Calculations on In2AlAs3 (#156) with DFT (PBEsol) yield an elastic constant C33 of 115.5 GPa, an elastic constant C44 of 26.39 GPa, a Poisson's ratio (Hill average) of 0.287, a Vickers hardness (empirical estimate) of 4.551 GPa, a longitudinal speed of sound in a polycrystal of 4.468 km/s and a transverse speed of sound in a polycrystal of 2.442 km/s.
Calculations on hexagonal zinc sulfide (starting prototype: wurtzite) with DFT (PBE) yield an elastic constant C33 of 137.0 GPa and an elastic constant C44 of 27.60 GPa. As measured, it has a C33 of 138 GPa (single crystal, ultrasonic) and a C44 of 29 GPa (single crystal, ultrasonic).